DFT results

## AlMo4S8 (F-43m)
GGA-PBEsol results
electronic density of states near the Fermi level (within about 0.4 eV): 0.521 states/eV per atom
spin polarization P close to the Fermi level: -4.32 %
largest on-site spin moment: 0.074 μB

## L12-ordered PtFe3
DFT-LDA results
electronic density of states near the Fermi level (within about 0.4 eV): 1.563 states/eV per atom
spin polarization P close to the Fermi level: -2.71 %
largest on-site spin moment: 2.379 μB
observed: ordered moment = 2.7 μB (for Fe)

## Pt2Ag (P-3m1)
optB88-vdW results
calculated energy gap: 0.00 eV

## MoHfN (P3m1)
r2SCAN meta-GGA results
electronic density of states near the Fermi level (within about 0.4 eV): 0.351 states/eV per atom

## Cu6NiPt(010) slab (C2/m), film 5.5 angstroms in thickness
EAM (force field) results
surface energy σ: 1.85 J m⁻²

## Al6CuNiPt2(010) slab (Cm), film 6.2 angstroms in thickness
HSE06 hybrid DFT results
electron work function: 4.62 eV

## Hg3ZnSeTe3 (R3m), Sb substituting for Te (next to 4 Hg), 1 in 12
r2SCAN meta-GGA results
remark: doubtful: the moment doesn't fit the electron count, so bands are partly filled on this k-mesh
total spin magnetic moment of the cell: 0.641 μB
largest on-site spin moment: 0.098 μB

## Ti3Cr3CN5 (P3m1), P substituting for N (site 1 of 5), 1 in 20
PET-OMat-S (machine-learned potential) results
remark: not the ground state
substitutional energy: 4.11 eV

## AlCuV, (001)-oriented film, about 8 Å thick, with gold in place of the outermost copper
optB86b-vdW results
electronic density of states near the Fermi level (within about 0.2 eV): 0.721 states/eV per atom

## WTaS2Se2, nanosheet
HSE06 hybrid DFT results
remark: doubtful
electron work function: 5.95 eV

## CrHf2N3(001) slab (Immm), film 9.2 angstroms in thickness
WC results
remark: doubtful: it includes the strain energy of another functional's geometry
surface energy σ: 2.99 J m⁻²

## SnNiMn(11-20) slab (P63/mmc), film 6.5 angstroms in thickness
GGA-PBEsol results
net spin moment: 1.19 Bohr magnetons per atom

## Hf4SSe6Te (Cm)
rVV10 results
heat of formation: -1.26 eV per atom

## PdPt3Hf2 (P4mm)
HSE06 hybrid DFT results
electronic density of states near the Fermi level (within about 0.2 eV): 0.449 states/eV per atom

## Cu2Ti(10-10) slab (P6/mmm), film 3.6 angstroms in thickness
r2SCAN+D3(BJ)-ATM results
electron work function: 4.82 eV

## ordered Sr0.75Ca0.25Se (Pm-3m)
GW (G0W0@PBE) results
calculated energy gap: 3.44 eV

## BeP2 (C2/c), substitutional lead impurity at the phosphorus site (site 1 of 5), on 1 of 16 sublattice sites
AM05 results
calculated HOMO-LUMO energy gap ΔEHL: 0.000 eV

## ordered InP0.875Sb0.125 (R3m), neutral antimony-on-phosphorus antisite (site 2 of 7), 48-site supercell
r2SCAN meta-GGA results
mean radial shift ⟨Δr⟩ of the defect's first neighbours (negative if inward): 0.189 Å
largest host-atom relaxation distance: 0.193 Å

## Co6Fe5Si(001) slab (Immm), film 5.9 angstroms in thickness
r2SCAN meta-GGA results
surface energy σ: 2.81 J m⁻²

## ordered Sn0.125Si0.875C (C2), neutral vacancy on the silicon sublattice (site 4 of 4), relative to the pure elements, supercell of 48 atoms
SevenNet-l3i5 (machine-learned potential) results
defect formation enthalpy ΔHf: 6.58 eV

## Cu8Rh (I4/mmm)
PET-MAD-S 1.6 (machine-learned potential) results
volume: 11.8 Å^3/atom

## ZnYMgCa(110) slab (F-43m), film 10.4 angstroms in thickness
MS1 results
calculated energy gap: 0.00 eV

## GeSe2 (I-42d), W substituting for Ge, 1 in 10
GW (G0W0@r2SCAN) results
remark: doubtful
calculated width of the largest electronic gap close to EF: 1.246 eV
observed: undoped GeSe2 (amorphous): optical gap = 2.2 eV (optical absorption)

## PtCo2 (I4/mmm)
MACE-MPA-0 (machine-learned potential) results
volume: 12.7 Å^3/atom